Computed values

Formula & Symmetry & Case & Method & Remark & Result & measured \\
\hline
monoclinic ScInAlN$_{3}$ & C2/m, #12 & biaxially strained by -2.4% in the (100) plane & LDA & - & volume 10 Å³ per atom & - \\
8H-SiC & P63mc & - & r²SCAN & - & mean electron mass 0.38 electron masses & SiC (phase not stated): electron mass = 0.6 m_e (mean value) \\
trigonal Te & P3$_{2}$21, #154 & biaxially strained by -1.5% in the (0001) plane & PBE+D3(BJ) & - & volume 31 Å³ per atom & unstrained Te (P3121): volume = 34.00 Å³/atom (diffraction) \\
hexagonal Th$_{2}$PtAu$_{3}$ & P-6m2, #187 & - & MACE-MPA-0 (machine-learned potential) & - & bulk modulus 111 GPa & - \\
tetragonal AsPS$_{4}$ & I-4, #82 & - & GGA-PBE & doubtful & mean electron mass 0.99 electron masses & - \\
W2SSeTe2 & P3m1 & +3% biaxial strain in the (0001) plane & rev-vdW-DF2 & doubtful: the gap is so narrow that the bands may be crossed or inverted & calculated smallest direct gap 0.811 eV & - \\
orthorhombic Ca$_{2}$Co$_{2}$O$_{5}$ & Pbam, #55 & - & HSE & - & largest spin moment on one atom 1.752 μB & - \\
orthorhombic Hf$_{2}$ZrSiO$_{8}$ & Cmm2, #35 & - & GGA-PBE & - & hole mass (harmonic mean over directions) 2.265 m_e & - \\
monoclinic NbCr$_{3}$O$_{8}$ & Pm, #6 & - & r2SCAN+rVV10 & - & net moment 0.6 μB per atom & - \\
Li3CuB4C4 & P2/m & -1.5% uniaxial strain along [001] & GGA-PBE & doubtful: the gap is so narrow that the bands may be crossed or inverted & calculated band gap 0.1 eV & - \\
trigonal InGa$_{3}$Se$_{3}$S & P3m1, #156 & biaxially strained by +0.75% in the (0001) plane & PBE+D3(BJ) & - & hole mass (harmonic mean over directions) 0.214 m_e; energy relative to the unstrained cell 0.775 meV/atom; mean in-plane stress, positive in tension 0.749 GPa & - \\
cubic Au$_{3}$In & Pm-3m, #221 & - & LDA & doubtful: it includes the strain energy of another functional's geometry & energy relative to the P-3m1 structure -114.7 meV/atom & - \\
GeSSe & C2 & C2 order & PET-OMAD-S (machine-learned potential) & - & energy of formation -0.3 eV per atom & - \\
IrAl3 & R-3m & -2.4% uniaxial strain along [1-100] & LDA & doubtful & mean Fermi velocity 6.463 10⁵ m/s & - \\
tetragonal Sc$_{2}$GaN$_{3}$ & I4/mmm, #139 & keeping the Sc$_{2}$InN$_{3}$ lattice & GGA-PBEsol & - & mean distance to the nearest neighbour 2.226 Å; mean distance from the Ga site to its 6 nearest neighbours 2.255 Å & - \\
MoReS$_{4}$ & - & 2D form & rSCAN & - & work function 4.7 eV & - \\